rhombohedral elemental bismuth by revPBE => P-wave velocity 2.01 km s⁻¹, transverse speed of sound 1.06 km s⁻¹, T_D 96.7 K [measured: longitudinal speed of sound 2.18 km/s (bulk (plate) velocity), transverse speed of sound 1140 m/s (α-As type), Debye temperature 120 K (rhombohedral, calorimetric)]
tetragonal PtHg (space group P4/mmm) by GGA-PBEsol => P-wave velocity 3.51 km s⁻¹, transverse speed of sound 1.48 km s⁻¹, T_D 192 K [measured: PtHg (tetragonally distorted cubic, P4/mmm): Debye temperature 206 K (from recoil-free fraction, two-phase PtHg + Hg2Pt sample, 199Hg Mössbauer spectroscopy)]
orthorhombic RbC₈ (rubidium graphite) (space group Fddd) by r²SCAN => P-wave velocity 8.99 km s⁻¹, transverse speed of sound 5.42 km s⁻¹, T_D 354 K [measured: Debye temperature 361.9 K (calorimetric, low-temperature calorimetry)]
hexagonal Nd₃Ni₁₃B₂ (space group P6/mmm) by vdW-DF2 => P-wave velocity 4.92 km s⁻¹, transverse speed of sound 2.55 km s⁻¹, T_D 349 K [measured: Debye temperature 285.9 K (from data over 0.3-300 K)]
B1 silver monobromide by vdW-DF-cx => P-wave velocity 3.07 km s⁻¹, transverse speed of sound 1.22 km s⁻¹, T_D 140 K [measured: longitudinal speed of sound 2.9 km/s, Debye temperature 144 K (298 K, calorimetric, fitted to room-temperature data)]
rock-salt sodium fluoride by GGA-PBE => P-wave velocity 5.60 km s⁻¹, transverse speed of sound 3.32 km s⁻¹, T_D 465 K [measured: longitudinal speed of sound 5.66 km/s (cubic, single crystal, 298 K), transverse speed of sound 3.33 km/s (isotropic speed), Debye temperature 492 K (from elastic constants at 4.2 K)]
YbFe2O4 (space group R-3m) by LDA => P-wave velocity 5.43 km s⁻¹, transverse speed of sound 2.52 km s⁻¹, T_D 373 K
cubic CeB₆ (cerium hexaboride) (space group Pm3̄m) by optB86b-vdW => P-wave velocity 8.29 km s⁻¹, transverse speed of sound 4.99 km s⁻¹, T_D 739 K [measured: Debye temperature 381 K (298 K, from elastic constants)]
hcp technetium by GGA-PBE => P-wave velocity 6.52 km s⁻¹, transverse speed of sound 3.46 km s⁻¹, T_D 472 K [measured: longitudinal speed of sound 6220 m/s (hcp, polycrystal, 298 K), transverse speed of sound 3270 m/s (hcp, polycrystal, 298 K), Debye temperature 454 K (compiled low-temperature limit)]
C15 ZrV₂ by GGA-PBEsol => P-wave velocity 5.02 km s⁻¹, transverse speed of sound 1.39 km s⁻¹, T_D 187 K [measured: Debye temperature 219 K (Laves phase, calorimetric)]
cubic Nd₂Zr₂O₇ (neodymium zirconium oxide) (space group Fd3̄m) by SCAN => P-wave velocity 7.02 km s⁻¹, transverse speed of sound 3.89 km s⁻¹, T_D 536 K [measured: Debye temperature 514 K (pyrochlore, powder, calorimetric, heat capacity)]
FeSi-type PdGa by rev-vdW-DF2 => P-wave velocity 4.59 km s⁻¹, transverse speed of sound 2.32 km s⁻¹, T_D 313 K